Within DFT-r2SCAN, Mn3NiIr12 (P4/mmm) is found to have a ρλ along the worst axis of 11.8 ×10⁻¹⁶ Ω m² and a transport spin polarisation of 10 %.
Within DFT-r2SCAN, RbHIF7 (P-1) is found to have a hull distance of 0.0 meV per atom, a crystal binding energy relative to isolated atoms of 3.06 eV atom⁻¹, a crystallographic density Dx of 3.85 g/cm^3 and a formation energy per atom including spin-orbit coupling of -2.002 eV atom⁻¹.
Within r²SCAN+rVV10 shifted to the HSE06 gap, BaGeSiS4 (P2_1/m) is found to have a RI at 589 nm (vibration direction 17° from a) of 2.36, a principal index of refraction at λ = 589 nm with vibration direction 35° from c of 2.43 and a refractive index along the b axis at 589 nm of 2.43.
Sr2CaP4 (Fdd2) was studied in DFT-HSE06, where its theoretical energy gap equals 1.49 eV.
Ni2Pt9In (P4/mmm) was studied in DFT-r2SCAN, where its n(Ni 3d) per atom summed over filled states equals 8.7, its occupied Ni 3d band center relative to the Fermi level equals -1.93 eV, its n(Pt 5d) per atom summed over filled states equals 9.0, its occupied Pt 5d band center relative to the Fermi level equals -3.48 eV, its n(In 5s) per atom summed over filled states equals 1.1 and its occupied In 5s band center relative to the Fermi level equals -6.92 eV.
Ag2RuBr4F2 (C2/m) was studied in r²SCAN+rVV10, where its electron effective mass equals 4.40 m₀.
Within r²SCAN+U+rVV10, CsMnRhCl6 (P312) is found to have an electron DOS effective mass of 14 m₀, an effective DOS Nc (T = 300 K) of 1.3e+21 cm^-3, a gap to the next-higher conduction band in the same spin channel of 0.01 eV, a separation between the spin-up and spin-down conduction band minima of 0.00 eV, a mh* of 13 m₀ and a m*_DOS,h of 9.7 m₀.
MoPd2Pt3 (Cmmm) was studied in DFT-r2SCAN, where its 450 nm reflectance equals 68 %, its 550 nm reflectance equals 70 %, its 633 nm reflectance equals 71 % and its 650 nm reflectance equals 71 %.
Lu2V2O7 (P1) was studied in r²SCAN+U, where its magnetization M equals 0.18 μB/atom. In the lab, Lu2V2O7 (Fd-3m) shows a net moment of 0.176 μB/atom (at 5 K, by magnetisation measurements, on a polycrystal).
AlVF5 (Immm) was studied in DFT-HSE06, where its theoretical energy gap equals 4.38 eV.
Within DFT-r2SCAN, SrGa (Pnma) is found to have an unscreened free-electron (Drude) plasma energy of 2.85 eV, a minimum unscreened plasma energy over polarizations of 2.31 eV, a lowest plasmon excitation energy of 10.60 eV, a localised surface plasmon Q factor (−ε1/ε2) for 633 nm light of 0.01, a solar absorptance of an opaque sample of 52 % and a daylight transmittance of a 10 nm film of 35 %.
Pd8Cu2Ag (C2/m) was studied in DFT-r2SCAN, where its shortest Pd–Cu bond length equals 2.64 Å, its Pd–Pd nearest-neighbor distance equals 2.67 Å and its shortest Pd–Ag bond length equals 2.77 Å.